Simulation summary

Q: What does rVV10 give for C5H8F4N2O in C2/c (+0.75% biaxial strain in the (001) plane)?
A: The volume is 8.7 Å³ per atom.
When unstrained C5H8F4N2O (C2/c) is measured, the volume is 9.04 Å³/atom (93 K, diffraction).

Q: What does r2SCAN+D3(BJ) give for 2H-TaSe2 in P63/mmc (-3% uniaxial strain along [11-20])?
A: The volume is 21.9 Å³ per atom.
Measurements on unstrained TaSe2 (P63/mmc) find a volume of 21.58 Å³/atom (diffraction).